Calculated properties

compound	symmetry	system	theory	remark	result	experimental value
Cs2Sn2Cl5I	Amm2	-	hybrid DFT (HSE06)	-	E_form -1.44 eV atom⁻¹	-
Co2 Ni1 Pt1	P4/mmm, no. 123	-	r²SCAN+rVV10	-	volume per atom 11.9 Å³/atom	-
MnP-type nickel monosilicide	Pnma, no. 62	+1% biaxial strain in the (100) plane	GFN1-xTB (tight binding)	doubtful: it relaxed to a cell whose proportions differ from the given one's by over 8%	volume per atom 14.0 Å³/atom	unstrained NiSi (Pnma): volume = 12.09 Å³/atom (diffraction)
Li4Se3S	P3m1	-	MACE-MPA-0 (machine-learned potential)	-	bulk modulus K 26 GPa	-
Al4 S5 Se1	Cm, no. 8	-	rVV10	doubtful	electron band mass 0.40 m₀	-
Ba1 O6 W2	C2/m, no. 12	-	hybrid DFT (HSE06)	-	volume per atom 15.1 Å³/atom	-
Au2Ag3In	P-6m2	-	DFT (PBEsol)	-	resistivity ρ at 300 K 5.5 uOhm cm	-
FeRhPt4	Amm2	on the lattice of FeRhNi4	MACE-MPA-0 (machine-learned potential)	-	lowest zone-centre optic mode frequency (negative when imaginary) 143.7 1/cm	-